crystal; symmetry; system; theory; remark; maximum zone-center phonon frequency (no LO-TO splitting) [cm^-1]; measured
monoclinic Bi₆In₃CaSr₂; C2/m, #12; shear strain of +4.5% between the [001] and [010] directions; r2SCAN meta-GGA; without LO-TO splitting; 155; -
cubic RuBa₂H₆; Fm3̄m, #225; -; DFT (PBEsol); without LO-TO splitting; 1735; -
hexagonal LuKO₂; P6₃/mmc, #194; shear strain of +6.75% between the [11̄00] and [112̄0] directions; DFT (PBEsol); without LO-TO splitting; 501; -
2H-GaS; -; +0.75% [0001] uniaxial strain; rev-vdW-DF2; without LO-TO splitting; 354; unstrained GaS (β, P63/mmc): highest zone-centre phonon = 359.9 cm⁻¹ (298 K, A1g mode, Raman)
In3SbSe2; Immm; at 0.5 GPa; SevenNet-0 (machine-learned potential); without LO-TO splitting; 123; -
monoclinic PdSiS₃; C2/m, #12; -; DFT-LDA; without LO-TO splitting; 567; -
Si2GeSn; P3m1; -; r2SCAN meta-GGA; without LO-TO splitting; 454; -
orthorhombic CsHO; Cmc2₁, #36; constrained to the RbHO lattice; r2SCAN meta-GGA; without LO-TO splitting; 3464; -
cubic TiNH; F4̄3m, #216; constrained to the ZrNH lattice; r2SCAN meta-GGA; without LO-TO splitting; 847; -
orthorhombic ordered Sn₀.₂₅Ge₀.₂₅Si₀.₅O₂; Immm, #71; -; DFT (PBEsol); without LO-TO splitting; 878; -
tetragonal AuK₅I₄; I4/mmm, #139; -; PET-MAD-S 1.6+D3(BJ) (machine-learned potential); without LO-TO splitting; 137; -
tetragonal Ga₃PdIr₂; P4/mmm, #123; shear strain of +1.5% between the [100] and [001] directions; HSE06 hybrid DFT; without LO-TO splitting; 253; -
rhombohedral CoRuVSi₃; R3m, #160; -; HSE06 hybrid DFT; without LO-TO splitting; 398; -
beta-SiC; -; +0.5% (111) biaxial strain; CAM-B3LYP; without LO-TO splitting; 816; unstrained SiC (3C (zinc blende), F-43m): highest zone-centre phonon = 797.5 cm⁻¹ (292 K, FTIR reflectance)
TiPd2Cu; I4/mmm; -; DFT (PBEsol); without LO-TO splitting; 227; -
Ba2CuNiGe6; Amm2; -; r2SCAN meta-GGA; without LO-TO splitting; 212; -
trigonal Al₄CuAg₂Ir; P3m1, #156; -1.6% [112̄0] uniaxial strain; DFT (PBEsol); without LO-TO splitting; 388; -
IrSF; P3m1; at 6 GPa; optPBE-vdW; without LO-TO splitting; 467; -
half-Heusler SnPdZr; -; -; DFT (PBEsol); without LO-TO splitting; 200; -
orthorhombic Ba₂SiO₄; Fddd, #70; -; r2SCAN meta-GGA; without LO-TO splitting; 875; Ba2SiO4 (Pnma): highest zone-centre phonon = 910 cm⁻¹ (powder, Raman)
trigonal PtHf₂S₆; P3̄m1, #164; +2% [112̄0] uniaxial strain; MACE-MPA-0+D3(BJ) (machine-learned potential); without LO-TO splitting; 333; -
Sc3ZrCu2; P4/mmm; -; PET-OMat-S (machine-learned potential); without LO-TO splitting; 211; -
tetragonal YC2; I4/mmm; -; HSE06 hybrid DFT; without LO-TO splitting; 1720; -
Sn5SSeTe3; Cm; on the lattice of Ge5SSeTe3; r2SCAN meta-GGA; without LO-TO splitting; 216; -
orthorhombic CdBaF₄; Cmcm, #63; -; DFT (PBEsol); without LO-TO splitting; 525; -
tetragonal AuNi₂Pt₃; P4/mmm, #123; at a pressure of 7.5 GPa; HSE06 hybrid DFT; "doubtful; without LO-TO splitting"; 266; -
tetragonal RhTi₂; I4/mmm, #139; -2% [001] uniaxial strain; PET-MAD-S 1.6 (machine-learned potential); without LO-TO splitting; 340; -
monoclinic Y₂H₂SeS₃; Pm, #6; -0.75% [010] uniaxial strain; HSE06+D3(BJ); without LO-TO splitting; 2663; -
orthorhombic Ir₂Hf; Cmmm, #65; -; r2SCAN meta-GGA; without LO-TO splitting; 184; -
Y3Rh2Ag; P4/mmm; -1.5% biaxial strain in the (001) plane; DFT (PBEsol); without LO-TO splitting; 189; -
rhombohedral SrRaSTe; R3m, #160; constrained to the BaSrSTe lattice; DFT (PBEsol); without LO-TO splitting; 186; -
tetragonal In₃CdBa; I4̄m2, #119; -; r2SCAN meta-GGA; without LO-TO splitting; 157; -